KNaAl2Sb8 [Pmn21], temperature: 600, carriers: electrons, doping: 19 by r²SCAN's bands with HSE06's correction to the gap (with spin-orbit coupling) -> calculated E_g (with SOC) 0.63 eV
NaCaTi3NbV2Co6Sb8 [Pm] by HSE06 hybrid DFT -> calculated minimum direct energy gap 0.36 eV
CuReO4 [I-4] by r²SCAN+U -> B_0 2 GPa [experiment: CuReO4 (I41cd): bulk modulus = 26 GPa (295 K, synchrotron X-ray diffraction in a diamond anvil cell with helium)]
TiPtBa2O6(211) slab [Fm-3m, #225] by r²SCAN+U (remark: may be polar) -> specific surface energy 2.09 J/m^2